compound; space group; system; theory; remark; result; expt.
tetragonal ZrWCoSi2 (zirconium tungsten cobalt silicide); No. 119; +1.5% equibiaxial strain in (110); GGA-PBEsol; -; "density of states within about 0.2 eV of the Fermi energy 0.862 states/eV per atom; spin polarization P close to the Fermi level -31.02 %; maximum atom-resolved spin moment 0.941 μ_B; total energy per atom referenced to zero strain 7.201 meV per atom; mean in-plane stress σ_∥ (positive = tensile) 5.090 GPa"; -
tetragonal MgInZr8Ag2 intermetallic; No. 139; -; optB88-vdW; -; density of states within about 0.4 eV of the Fermi energy 0.912 states/eV per atom; -
TlPF6; R-3m; -0.8% biaxial strain in the (0001) plane; r2SCAN meta-GGA; -; static dielectric constant 8.1; -
Mo6BGe2; P-31m; -; r2SCAN meta-GGA; doubtful: the cell and its end members may not have kept one structure; ΔH_mix relative to Mo2Ge (P-31m) and Mo2B (P-31m) 7.674 meV per atom; -
rhombohedral CaCuF6 (calcium copper fluoride); No. 148; -1.6% equibiaxial strain in (0001); PBEsol+SOC; -; "maximum atom-resolved spin moment 0.490 μ_B; largest single-atom μ_orb (magnitude) 0.033 μ_B"; -
ZrRhPt; P63/mmc; -; GGA-PBEsol; -; "lowest zone-centre optic mode frequency (negative when imaginary) 59.25 cm⁻¹; phonon contribution to the basal-plane electrical resistivity at 300 K 40.83 μΩ·cm; 300 K lattice-scattering resistivity along c 35.77 μΩ·cm; λ 0.493; mean free path of electrons at 300 K 4.742 nm"; -
Rh4AgLi; Pmmm; -; GGA-PBEsol; without LO-TO splitting; highest phonon wavenumber at q = 0 (without LO–TO splitting) 529 cm⁻¹; -
monoclinic Hg3 S2 Te1; No. 5; -; PET-OMat-S (machine-learned potential); without LO-TO splitting; highest phonon wavenumber at q = 0 (without LO–TO splitting) 329 cm⁻¹; -
orthorhombic Zr4AgAl3 intermetallic; No. 47; -; PET-OMAD-S (machine-learned potential); without LO-TO splitting; highest phonon wavenumber at q = 0 (without LO–TO splitting) 283 cm⁻¹; -
CdI2-type HfSe2; -; -2.4% axial strain in the [11-20] direction; r²SCAN+D3(BJ); -; "total energy per atom referenced to zero strain 5.867 meV per atom; axial stress under uniaxial loading (tensile positive) -3.112 GPa"; -
BaAuGa3; I4mm; -; HSE06 hybrid DFT; -; "density of states within about 0.2 eV of the Fermi energy 0.354 states/eV per atom; modulus of rigidity (Hill average) 28.74 GPa; VRH Young's modulus 74.17 GPa; stiffness matrix element C11 98.87 GPa; stiffness matrix element C12 23.01 GPa; stiffness matrix element C13 51.03 GPa"; -
rhombohedral ordered Sn0.5Ge2.5C; No. 160; -; HSE06 hybrid DFT; -; theoretical VBM–CBM gap 0.00 eV; -
cubic Ag2Sb (silver antimonide); No. 225; -; WC; -; "density of states within about 0.2 eV of the Fermi energy 0.387 states/eV per atom; average Fermi velocity 8.941 10⁵ m/s"; -
monoclinic Ga1 In1 N4 Sn1 Zn1; No. 6; -; HSE06 hybrid DFT; -; volume 13.4 A^3/atom; -
L12 TiCo3; Pm-3m; -2.4% biaxial strain in the (110) plane; GGA-PBEsol; "doubtful: the cells may be in different spin or electronic states, so their differences needn't come from the stated change; without LO-TO splitting"; highest phonon wavenumber at q = 0 (without LO–TO splitting) 312 cm⁻¹; -
monoclinic Be2 Br5 Cl1 Cs2; No. 8; -; MS2; doubtful: it includes the strain energy of another functional's geometry; ΔH_mix relative to CsBeCl3 (Cmc21) and CsBeBr3 (Cmc21) 0.824 meV per atom; -
monoclinic ordered SnSe1.25S0.75; No. 8; -; r2SCAN meta-GGA; -; volume 25.9 A^3/atom; -
YCo4Ga; F-43m; -; HSE06 hybrid DFT; -; "density of states within about 0.2 eV of the Fermi energy 0.332 states/eV per atom; spin polarization P close to the Fermi level 16.02 %; maximum atom-resolved spin moment 2.062 μ_B"; YCo4Ga (alloy, P6/mmm): ordered moment = 1 μB (for Co, 293 K, neutron powder diffraction)
Cs3K2LiSb2; R-3m; -; WC; -; theoretical lowest direct bandgap 1.098 eV; -
Ta3Mo; Cmcm; -; MACE-MPA-0 (machine-learned potential); -; formation enthalpy -0.08 eV atom⁻¹; -
tetragonal BaAgGa intermetallic; No. 129; -; HSE06 hybrid DFT; -; theoretical VBM–CBM gap 0.00 eV; -
rhombohedral Mg2CdHg4S7 (magnesium cadmium mercury sulfide); No. 160; +1% equibiaxial strain in (0001); PET-MAD-S 1.6+D3(BJ) (machine-learned potential); -; volume 24.9 A^3/atom; -
cubic Mg3ZnN (magnesium zinc nitride); No. 221; -; HSE06 hybrid DFT; -; density of states within about 0.2 eV of the Fermi energy 0.260 states/eV per atom; -
orthorhombic Ca2MgBiAs (calcium magnesium bismuth arsenide); No. 36; -; r2SCAN meta-GGA; -; m_e* 0.34 m0; -